With DFT (LDA), we obtain for Sr2SnZrO6 (strontium tin zirconium oxide) in Fm-3m a calculated energy gap of 4.03 eV.
Calculations on GeCSi6 in R3 with DFT-PBE yield an atomic volume of 16.1 A^3/atom.
Calculations on K4PtNi intermetallic in R-3m (+2% uniaxial strain along [1-100]) with DFT-PBEsol yield a calculated energy gap of 0.00 eV.
Calculations on cubic ZrO2 in Fm-3m (at 16 GPa) with DFT (LDA) yield an atomic volume of 10.0 A^3/atom. In experiments on ZrO2 (Fm-3m) at ambient pressure, the volume is 10.99 Å³/atom (diffraction).
With PW91, we obtain for Ir3MnN (iridium manganese nitride) in Pm-3m (on the lattice of Ir3CdN) a density of states N(E) averaged over approximately EF ± 0.2 eV of 0.921 states/eV per atom, a spin polarization around the Fermi energy of -4.61 % and a maximum site-projected spin moment of 3.972 μ_B.
Calculations on ordered Hg0.5Zn0.5S in P3m1 with DFT (LDA) yield a softest optical mode frequency at q = 0 (negative if unstable) of 29.34 cm-1.
Calculations on Cu2InAlO4 (copper indium aluminum oxide) in C2/m with DFT-PBEsol yield a calculated energy gap of 0.95 eV.
Calculations on Ga2AlN3 (gallium aluminum nitride) in Imm2 (+1% uniaxial strain along [010]) with DFT-PBEsol (remark: without LO-TO splitting) yield a highest-frequency Γ mode without LO–TO splitting of 690 cm-1.
Calculations on ordered InP0.5Sb0.5 in R3m with CHGNet 0.3.0 (machine-learned potential) yield an atomic volume of 30.7 A^3/atom.
Calculations on NaCrSe2 (sodium chromium selenide) in R-3m with DFT-r2SCAN (remark: doubtful: it includes the strain energy of another functional's geometry) yield an E_f of -1.10 eV atom⁻¹.
With LDA (VWN), we obtain for Fe3Si in Fm-3m a net magnetic moment μ of 1.10 Bohr magnetons per atom. Experiment gives it a saturation moment per atom of 1.21 μB (D0_3 (AlFe3 type), 6.5 K).
With DFT-PBEsol, we obtain for FeNi2 in Cmcm (remark: doubtful: it includes the strain energy of another functional's geometry) an energy per atom referenced to the I4/mmm atomic arrangement of -14.13 meV atom⁻¹.